Computed values

LDA run on tetragonal CaZnF4 (I41/a), (001) surface, 8.4 Å film finished: valence band maximum below the vacuum level = 8.7 eV
HSE run on monoclinic TiGe2O6 (C2/c), (001) surface, 7.9 Å film finished: computed band-gap energy = 0.5 eV
AM05 run on hcp Zn finished: electronic density of states near the Fermi level (within about 0.4 eV) = 0.211 states/eV per atom
GGA-PBE run on 4H-Ag (P63/mmc) finished: lattice parameter a = 2.922 Å, cell parameter along the c axis = 9.675 Å, density = 10.02 g/cm³, mean nearest-neighbour (NN) spacing = 2.922 Å, shortest nearest-neighbor distance = 2.922 Å [measured: a = 2.886, c = 10 Å (diffraction); Ag (cubic close-packed, Fm-3m): density 10.5 g/cm³]
rVV10 run on GeSc2SeTe3 (Imm2), (010) surface, 8.8 Å film (remark: doubtful: it includes the strain energy of another functional's geometry) finished: surface energy σ = 0.5 J m⁻²
PBE+D4 run on rhombohedral InGaS3 (R32), (10-10) surface, 7.4 Å film finished: valence band maximum below the vacuum level = 6.1 eV
LDA run on hexagonal-diamond Ge (P63/mmc) finished: electronic density of states near the Fermi level (within about 0.4 eV) = 0.074 states/eV per atom
GGA-PBE run on trigonal Ge2SbAuTe5 (P3m1), (11-20) surface, 4.2 Å film finished: surface energy σ = 0.1 J m⁻²
GGA-PBEsol run on monoclinic ordered TiSi0.5Ge1.5 (C2), (100) surface, 8.7 Å film finished: work function Φ = 4.3 eV
r²SCAN run on monoclinic ordered GeSe0.5Te0.5 (Cm), (010) surface, 12.1 Å film finished: mean nearest-neighbour (NN) spacing = 2.589 Å, film thickness t from the outermost nuclear positions = 10.36 Å, shortest nearest-neighbor distance = 2.458 Å
LDA run on rhombohedral ordered Na0.5Li0.5Ta0.5Nb0.5O3 (R3) (remark: doubtful: it includes the strain energy of another functional's geometry) finished: enthalpy of mixing ΔH_mix from the R3 end members NaLiNb2O6 and NaLiTa2O6 = 1.546 meV/atom
rev-vdW-DF2 run on orthorhombic ordered SrNiSi0.5Ge0.5 (Pmm2), Fe dopant on a Ni site (FeNi) (next to 2 Ge and 1 Si), 25% Fe finished: electronic density of states near the Fermi level (within about 0.4 eV) = 0.810 states/eV per atom, spin polarization near the Fermi level = 0.63 %, net spin magnetization integrated over the cell = 1.337 μ_B, largest single-site spin moment (m_max) = 1.769 μ_B
GGA-PBE run on monoclinic ZnSnO3 (C2/m) finished: mean atomic volume = 13 Å³/atom
GGA-PBE run on GeSb2SeTe3, neutral Te on the Se site (TeSe) in a sheet, 28-atom cell (remark: doubtful) finished: conduction band minimum below the vacuum level = 4.0 eV
GGA-PBE run on cubic CoNi3Si8 (Pm-3m), neutral Si vacancy (VSi), 24-atom cell finished: electronic density of states near the Fermi level (within about 0.4 eV) = 0.277 states/eV per atom
r²SCAN run on rhombohedral Be3CdS3Se (R3m), (11-20) surface, 5.4 Å film finished: computed band-gap energy = 2.3 eV